Task: estimate the DFT (r2SCAN) result for NaCo4B4 (No. 86).
Answer: bulk modulus K 202 GPa

Task: estimate the r2SCAN+U result for SrTi2O5 (No. 63).
Answer: bulk modulus K 151 GPa

Task: estimate the DFT (r2SCAN) result for beta-GeTe.
Answer: bulk modulus K 52 GPa
Experimentally, GeTe (R3m) has a bulk modulus of 35 GPa (synchrotron powder XRD in a diamond anvil cell).

Q: What does DFT (r2SCAN) give for Sr2BeN2 (No. 139)?
A: The bulk modulus K is 77 GPa.

Q: What does DFT (r2SCAN) give for HfW7 (No. 229)?
A: The bulk modulus K is 287 GPa.

Task: estimate the r2SCAN+rVV10 result for Sb4SiSe8 (F-43m).
Answer: bulk modulus K 37 GPa

Task: estimate the DFT (r2SCAN) result for LiGaGe-type LiZnSb.
Answer: bulk modulus K 51 GPa

Q: What does DFT (r2SCAN) give for ordered GaSb0.5P0.5 (No. 122)?
A: The bulk modulus K is 68 GPa.